Task: estimate the DFT-PBEsol result for ordered Sc0.75Al0.25N in P4/mmm.
Answer: unit cell dimension a 3.111 Å, c-axis length 8.718 Å, density 4.287 g cm⁻³, average nearest-neighbor distance 2.119 Å, shortest Sc nearest-neighbour distance 2.108 Å and maximum first-shell Sc–neighbour separation r_max 2.283 Å

Q: What does DFT-PBE give for Li4ZnCd3As4 in P-43m (at 6 GPa)?
A: The unit cell dimension a is 6.044 Å, the density is 5.490 g cm⁻³, the average nearest-neighbor distance is 2.583 Å, the shortest Zn nearest-neighbour distance is 2.512 Å, the maximum first-shell Zn–neighbour separation r_max is 2.512 Å and the relative volume change is -9.477 %.

Task: estimate the DFT-PBE result for NdRh2As2 in P4/nmm.
Answer: unit cell dimension a 4.288 Å, c-axis length 10.07 Å, density 8.970 g cm⁻³ and average nearest-neighbor distance 2.628 Å

Q: What does DFT-PBEsol give for W5Si3 in I4/mcm ([001] axis strained uniaxially by +1%)?
A: The unit cell dimension a is 9.572 Å, the c-axis length is 4.988 Å, the density is 14.59 g cm⁻³, the average nearest-neighbor distance is 2.515 Å, the shortest W nearest-neighbour distance is 2.494 Å and the maximum first-shell W–neighbour separation r_max is 3.215 Å.
In experiments on unstrained W5Si3 (W5Si3 type, I4/mcm), a = 9.61, c = 4.96 Å. In experiments on unstrained W5Si3 (I4/mcm), the density is 14.4 g/cm³ (298 K).

Task: estimate the rev-vdW-DF2 result for SiC in P3m1.
Answer: unit cell dimension a 2.796 Å, c-axis length 9.814 Å, density 3.007 g cm⁻³, average nearest-neighbor distance 1.794 Å, shortest Si nearest-neighbour distance 1.768 Å and maximum first-shell Si–neighbour separation r_max 1.980 Å
In experiments on SiC (phase not stated), the density is 3.16 g/cm³.

Q: What does DFT-PBE give for V3S4 in C2/m (non-spin-polarized)?
A: The unit cell dimension a is 12.62 Å, the lattice parameter b is 3.176 Å, the c-axis length is 5.852 Å, the density is 4.394 g cm⁻³ and the average nearest-neighbor distance is 2.347 Å.
Experiment gives V3S4 (C2/m) a = 12.599, b = 3.282, c = 5.867 Å (diffraction, on the paper's own axes).

Q: What does DFT-PBE give for HoCo2Ga2 in Fddd?
A: The unit cell dimension a is 5.093 Å, the lattice parameter b is 10.00 Å and the c-axis length is 13.05 Å.

Q: What does DFT-PBE give for YScSb4 in Amm2 (P = 1 GPa)?
A: The unit cell dimension a is 4.394 Å, the lattice parameter b is 4.292 Å, the c-axis length is 16.32 Å, the density is 6.701 g cm⁻³, the average nearest-neighbor distance is 3.107 Å and the shortest Sb nearest-neighbour distance is 3.071 Å.